DFT results

With r²SCAN, we obtain for the (0001) surface of hexagonal WSi2 (P6422) (11.1 Å film) a calculated band gap E<sub>g</sub> of 0.00 eV. In experiments on WSi2 (hexagonal, P6222), the band gap is 0.4 eV (film, thermal gap from intrinsic region above 800 K, metastable phase, sheet resistivity vs temperature).

Calculations on MgZn2Si3N6 (Cm) with r2SCAN+rVV10 yield a calculated band gap E<sub>g</sub> of 1.47 eV.

Calculations on the (10-10) surface of MgCd2O3 (P-3m1) (5.6 Å film) with PBE0@PBE yield a calculated band gap E<sub>g</sub> of 2.55 eV.

With LDA, we obtain for a 2D form of 1T-HfS<sub>2</sub> (P-3m1) (layer count 1) a calculated band gap E<sub>g</sub> of 1.00 eV. As measured, HfS2 (P-3m1) has a band gap of 2.06 eV (an indirect gap, at 20 K, by optical transmittance and thermoreflectance, on a single crystal).

Calculations on the (110) face of ordered PbS<sub>0.25</sub>Se<sub>0.75</sub> (P4/mmm) (t<sub>film</sub> = 15.1 Å) with GGA-PBE yield a calculated band gap E<sub>g</sub> of 0.72 eV.

Calculations on the (11-20) face of KSr<sub>2</sub>AsI<sub>2</sub> (P-6m2) (t<sub>film</sub> = 4.5 Å) with PBEsol+D3(BJ) yield a calculated band gap E<sub>g</sub> of 1.52 eV.

With HSE06@PBE, we obtain for La<sub>3</sub>YZr<sub>4</sub>O<sub>14</sub> (R-3m) a calculated band gap E<sub>g</sub> of 5.47 eV.

Calculations on the (001) face of NaCl-type CaSe (t<sub>film</sub> = 8.9 Å) with HSE06@PBE yield a calculated band gap E<sub>g</sub> of 3.44 eV. In experiments on bulk CaSe (Fm-3m), the band gap is 3.85 eV.

With HSE06@PBE, we obtain for the (010) face of monoclinic HfO<sub>2</sub> (P2<sub>1</sub>/c) (t<sub>film</sub> = 7.8 Å) a calculated band gap E<sub>g</sub> of 3.36 eV. In the lab, bulk HfO2 (monoclinic, P21/c) shows a band gap of 6.0 eV (approximate).

With revTPSS, we obtain for tetragonal GeO<sub>2</sub> a calculated band gap E<sub>g</sub> of 1.89 eV. As measured, GeO2 (P42/mnm) has a band gap of 4.6 eV (rutile, single crystal, spectroscopic ellipsometry).

Calculations on ordered In<sub>0.5</sub>Al<sub>0.25</sub>Ga<sub>0.25</sub>P (Cm) with PBE0@PBE yield a calculated band gap E<sub>g</sub> of 2.65 eV. Experimentally, In0.5Al0.25Ga0.25P (alloy, F-43m) has a band gap of 2.25 eV (disordered alloy, at direct-indirect crossover composition).

Calculations on the (010) face of ordered GeS<sub>0.2</sub>Te<sub>0.8</sub> (Cm) (t<sub>film</sub> = 8.1 Å) with HSE yield a calculated band gap E<sub>g</sub> of 0.99 eV.

With GGA-PBEsol, we obtain for the (001) face of rock salt KCl (Fm-3m) (t<sub>film</sub> = 15.6 Å) a calculated band gap E<sub>g</sub> of 5.04 eV. In the lab, bulk KCl (rock-salt, Fm-3m) shows a band gap of 8.5 eV (approximate).

With vdW-DF-cx, we obtain for a 2D form of Sn<sub>3</sub>PtSe<sub>8</sub> (C2/m) (2 monolayers) a calculated band gap E<sub>g</sub> of 0.74 eV.

Calculations on MoAlGe (P3<sub>2</sub>12) with LDA yield a calculated band gap E<sub>g</sub> of 0.00 eV.

Calculations on a 2D form of MoSeTe (P6<sub>3</sub>mc) (3 monolayers) with LDA yield a calculated band gap E<sub>g</sub> of 0.27 eV.